Calculated properties

* monoclinic GaTlSe2 (C2/c, monoclinic): BLYP (remark: it relaxed far from the starting structure) cell volume per atom 33.2 Å3/atom; vs experimental value: volume 28.00 Å³/atom (diffraction)